Calculated properties

| formula | symmetry | system | method | remark | result | experiment |
|---|---|---|---|---|---|---|
| hexagonal chromium disilicide | - | +2.4% uniaxial deformation along [0001] | rSCAN | - | direction-averaged hole mass m_h (harmonic mean) 1.211 mₑ; energy relative to the unstrained structure 7.413 meV per atom; uniaxial stress (tension positive) 8.499 GPa | unstrained CrSi2 (C40, P6222): hole mass = 5 m_e (density-of-states, approximate) |
| 2H-chromium diselenide | - | +2% (0001) biaxial strain | r2SCAN+rVV10 | - | mean atomic volume 19.5 Å^3/atom | - |
| Ni2PtCoSi4 | No. 6 | -2% (001) biaxial strain | SevenNet-l3i5 (machine-learned potential) | - | mean atomic volume 12.6 Å^3/atom | - |
| HfAl2SrO6 | No. 123 | - | r2SCAN+rVV10 | - | Debye temperature derived from elastic moduli 713.9 K | - |
| anti-Th3P4-type La4Sb3 | - | -0.8% uniaxial deformation along [111] | PET-OMAD-S (machine-learned potential) | - | mean atomic volume 31.5 Å^3/atom | unstrained La4Sb3 (I-43d): volume = 31.89 Å³/atom (diffraction) |
| ordered K0.5Na0.5HS | No. 6 | -0.5% (001) biaxial strain | r²SCAN | - | lowest Γ-point phonon frequency excluding acoustic modes (imaginary reported as negative) 58.92 1/cm; average ε_∞ 2.892; long-wavelength refractive index n_∞ averaged over polarisation directions 1.700 | - |
| NiPdTe2Se2 | No. 10 | - | PBEsol | - | mean atomic volume 20.5 Å^3/atom | - |
| ordered SnGePI0.5Br0.5 | - | 2D form | r²SCAN | doubtful | E_vac − E_CBM 4.21 eV | - |
| NiPtFe2 | No. 47 | +4.5% (010) biaxial strain | r²SCAN | - | net magnetic moment μ 1.80 μB per atom | - |
| ordered Sc0.5Al0.5N | No. 166 | +2% (0001) biaxial strain | LAK | - | calculated band gap 1.08 eV | - |
| ordered Hg0.25Zn0.75Se | No. 156 | - | PET-OMAD-S (machine-learned potential) | - | mean atomic volume 23.9 Å^3/atom | - |
| ordered Hf0.5Zr0.5O2 | No. 115 | - | PBE | doubtful | direction-averaged hole mass m_h (harmonic mean) 1.583 mₑ | - |
| Si4Ge3C | P-43m | +3% uniaxial strain along [111], other dimensions held | SevenNet-0 (machine-learned potential) | - | energy relative to the unstrained structure 6.901 meV per atom; uniaxial stress (tension positive) 3.950 GPa | - |
| PdCo2Mn | No. 99 | - | r²SCAN | - | DOS within ~0.2 eV of E_F 0.587 states/eV per atom; average band velocity magnitude at E_F 3.589 10⁵ m/s; near-E_F spin polarization -50.81 %; largest local spin magnetic moment μ_spin 3.715 μB | - |
| Pb2HfTiO6 | P4mm | - | PBE | doubtful | electron effective mass m* 1.03 mₑ | - |
| ordered Ge0.5Si0.5O2 | No. 187 | external pressure of 4 GPa | LAK | - | electron effective mass m* 0.55 mₑ | - |